Computed values

crystal & symmetry & experiment & functional & remark & result \\
\hline
Rb$_4$ScCr$_2$F$_{12}$ & Cm, No. 8 & - & r2SCAN+U & - & largest atom-resolved magnetic moment 3.14 μB; saturation magnetic polarisation J$_s$ 0.00 T; magnetic energy difference ΔE = E$_{other}$ − E$_{FM}$ (lowest-energy other order) -6 meV per magnetic atom \\
NiV2S4 & Fd-3m & - & DFT-r2SCAN & - & largest atom-resolved magnetic moment 1.51 μB; saturation magnetic polarisation J$_s$ 0.20 T; modulus of the electron spin polarization P(E$_F$) 95 % \\
Tl$_3$Mn$_2$As$_2$F$_{13}$ & C2/m, No. 12 & - & r2SCAN+U & - & largest atom-resolved magnetic moment 4.20 μB; saturation magnetic polarisation J$_s$ 0.00 T; magnetic energy difference ΔE = E$_{other}$ − E$_{FM}$ (lowest-energy other order) -18 meV per magnetic atom \\
C15 ThRu$_2$ & - & - & DFT-r2SCAN & the magnetic order is undecided & largest atom-resolved magnetic moment 0.24 μB; modulus of the electron spin polarization P(E$_F$) 48 % \\
Li$_2$CrMn$_3$As$_3$ & C2/c, No. 15 & - & DFT-r2SCAN & - & largest atom-resolved magnetic moment 3.99 μB; saturation magnetic polarisation J$_s$ 0.00 T \\
SrAcCrO$_4$ & I4mm, No. 107 & - & r2SCAN+U & - & largest atom-resolved magnetic moment 2.35 μB; saturation magnetic polarisation J$_s$ 0.00 T; magnetic energy difference ΔE = E$_{other}$ − E$_{FM}$ (lowest-energy other order) -76 meV per magnetic atom \\
Li$_8$IrO$_6$ & R$\bar{3}$, No. 148 & - & DFT-r2SCAN & - & largest atom-resolved magnetic moment 0.50 μB; saturation magnetic polarisation J$_s$ 0.00 T; magnetic energy difference ΔE = E$_{other}$ − E$_{FM}$ (lowest-energy other order) -1 meV per magnetic atom \\
Li$_2$CoSiO$_4$ & Pc, No. 7 & - & r2SCAN+U & - & largest atom-resolved magnetic moment 2.50 μB; saturation magnetic polarisation J$_s$ 0.00 T; magnetic energy difference ΔE = E$_{other}$ − E$_{FM}$ (lowest-energy other order) -3 meV per magnetic atom \\
orthorhombic perovskite ScCrO$_3$ & - & ordered moment = 2.7 μB (for Cr, at 1.5 K, by neutron diffraction, on a powder) & DFT-PBE & - & largest atom-resolved magnetic moment 2.24 μB; saturation magnetic polarisation J$_s$ 0.00 T; magnetic energy difference ΔE = E$_{other}$ − E$_{FM}$ (lowest-energy other order) -31 meV per magnetic atom \\
CoZn & Pm$\bar{3}$m, No. 221 & - & DFT-PBE & - & largest atom-resolved magnetic moment 0.69 μB; saturation magnetic polarisation J$_s$ 0.31 T; modulus of the electron spin polarization P(E$_F$) 88 %; magnetic energy difference ΔE = E$_{other}$ − E$_{FM}$ (lowest-energy other order) 10 meV per magnetic atom \\
FeBr2·2H2O & C2/m & - & r2SCAN+rVV10 & - & largest atom-resolved magnetic moment 3.35 μB; saturation magnetic polarisation J$_s$ 0.00 T; magnetic energy difference ΔE = E$_{other}$ − E$_{FM}$ (lowest-energy other order) -5 meV per magnetic atom \\
Cr$_3$VCl$_8$ & C2/m, No. 12 & - & r2SCAN+rVV10 & - & largest atom-resolved magnetic moment 3.44 μB; saturation magnetic polarisation J$_s$ 0.31 T \\
Tm3Lu3AuBi2 & P-62m & - & DFT-r2SCAN & 4f moments left out & largest atom-resolved magnetic moment 0.33 μB; saturation magnetic polarisation J$_s$ 0.20 T; modulus of the electron spin polarization P(E$_F$) 21 %; magnetic energy difference ΔE = E$_{other}$ − E$_{FM}$ (lowest-energy other order) 11.7 meV per magnetic atom \\
Co$_5$Ru$_3$P$_4$ & Pm, No. 6 & - & r2SCAN+rVV10 & - & largest atom-resolved magnetic moment 1.49 μB; saturation magnetic polarisation J$_s$ 0.50 T; modulus of the electron spin polarization P(E$_F$) 40 %; magnetic energy difference ΔE = E$_{other}$ − E$_{FM}$ (lowest-energy other order) 17 meV per magnetic atom \\
Sr3Cr2O8 & R-3m & - & DFT-r2SCAN & - & largest atom-resolved magnetic moment 0.75 μB; modulus of the electron spin polarization P(E$_F$) 100 % \\
Cs2NiI6 & Fm-3m & - & r2SCAN+rVV10 & - & largest atom-resolved magnetic moment 1.00 μB; saturation magnetic polarisation J$_s$ 0.07 T \\